Simulation summary

tetragonal lanthanum orthovanadate (#141) / GGA-PBEsol / volume: 15.0 Å³/atom; vs observed: LaVO4 (P21/c): volume = 13.90 Å³/atom (293 K, diffraction)